Computed values

A neutral manganese vacancy (VMn) in MnFeGe (space group P-3m1, No. 164) (Wyckoff position 1b (0, 0, 0.5), in the Mn-rich limit) was studied in DFT-r2SCAN, where its formation energy equals 0.7 eV. A nitrogen vacancy (VN) in C10H16N2O7 (space group P1, No. 1) was studied in DFT-HSE06, where its transition level above valence band (+1/0) equals 0.81 eV, its transition level below conduction band (+1/0) equals 3.33 eV, its transition level above valence band (0/-1) equals 2.68 eV and its transition level below conduction band (0/-1) equals 1.46 eV. Within DFT-r2SCAN, the nitrogen-silicon pair (NO–SiHf) in monoclinic HfO2 (space group P21/c, No. 14) is found to have a transition level above valence band (+3/+2) of 1.23 eV and a transition level above valence band (+2/-1) of 1.37 eV. Within DFT-r2SCAN, the (111) surface of Al (space group Im-3m) (ending in half a plane of Al over Al) is found to have a work function of 4.2 eV. Experiment gives Al (fcc, Fm-3m) a work function of 4.25 eV ((111) face). A chemically disordered alloy of MgSi0.125Ge0.875As2 (space group I-42d, No. 122) was studied in DFT-HSE06, where its gaps to the conduction edge at other points (zone-boundary point k = (0.5, 0.5, 0)) equals 1.85 eV. Within DFT-r2SCAN, the (001) surface of BaCoS2 (space group P-1) (ending in BaCoS2 over BaCoS2, pattern: 2 of 2 that end so) is found to have a tensile surface stress averaged over directions of 1.3 N/m. Within r2SCAN+rVV10 with HSE06 band edges, oxygen substituting for arsenic (OAs) in CuAu-type InGaAs2 is found to have a transition level above valence band (+1/-1) of 0.51 eV and a transition level below conduction band (+1/-1) of 0.19 eV. The (100) facet of cubic NpPd3 (terminated by 2 Pd, with NpPd beneath) was studied in DFT-r2SCAN, where its work function equals 4.6 eV.